With DFT (PBEsol), we obtain for a free-standing 2D crystal of InSe an ionization energy of 6.02 eV.
With PET-OMat-S (machine-learned potential), we obtain for Nb$_{2}$CN (P4/mmm, #123) (shear strain of +4.5% between the [001] and [110] directions) an energy relative to the unstrained cell of 6.879 meV/atom and a shear stress of 4.364 GPa.
Calculations on CdSc$_{2}$S$_{4}$ (I$\bar{4}$, #82) (lattice fixed to that of CdAl$_{2}$S$_{4}$) with HSE03 yield a calculated smallest direct gap of 3.393 eV. Experiment gives unstrained CdSc2S4 (spinel, Fd-3m) a band gap of 2.3 eV.
Calculations on ordered ZnS$_{0.5}$Se$_{0.375}$Te$_{0.125}$ (P3m1, #156) with r2SCAN meta-GGA yield a formation energy of -0.84 eV per atom.
With DFT-LDA, we obtain for CuGaS2 (R-3m) a volume of 15.0 Å³ per atom. When CuGaS2 (I-42d) is measured, the volume is 18.75 Å³/atom (diffraction).
Calculations on SnTi$_{3}$Te$_{8}$ (P$\bar{4}$, #81) with DFT (PBEsol) yield a volume of 27.3 Å³ per atom.
With PET-MAD-S 1.6 (machine-learned potential), we obtain for ordered Ba$_{0.5}$Sr$_{0.5}$ZrO$_{3}$ (P4/mmm, #123) (biaxial ε$_{∥}$ = +1.5%, (001) plane) an energy relative to the unstrained cell of 7.053 meV/atom and a mean in-plane stress, positive in tension of 4.997 GPa.
With revPBE, we obtain for ordered Sn$_{0.25}$Si$_{0.75}$C (Amm2, #38) (+3% strain applied along the [001] axis) a volume of 12.2 Å³ per atom.
Calculations on zinc-blende HfC (F-43m) with DFT (PBEsol) yield a shear modulus (Hill average) of 21.52 GPa, a Young's modulus (Hill average) of 61.89 GPa, an elastic constant C11 of 172.2 GPa, an elastic constant C12 of 164.4 GPa and an elastic constant C44 of 54.49 GPa. Measurements on HfC (Fm-3m) find a shear modulus of 179 GPa (ceramic, 298 K, self-bonded sintered compact) and a Young's modulus of 460 GPa.
Calculations on ordered Mg$_{0.5}$Zn$_{0.5}$O (R3m, #160) with DFT (PBEsol) yield a density of 4.270 g/cm³, a mean distance to the nearest neighbour of 1.969 Å, a lattice constant a of 3.232 Å, a lattice constant c of 15.70 Å and a mean distance from the O site to its 4 nearest neighbours of 1.974 Å.
Calculations on ordered NiGe$_{0.25}$Si$_{0.75}$ (R3, #146) with DFT (PBE) (remark: doubtful: it includes the strain energy of another functional's geometry) yield a formation energy of -0.31 eV per atom.
With SevenNet-0 (machine-learned potential), we obtain for Mg3P2 (Pn-3m) (+1.5% biaxial strain in the (111) plane, other dimensions held) an energy relative to the unstrained cell of 3.931 meV/atom and a mean in-plane stress, positive in tension of 1.817 GPa.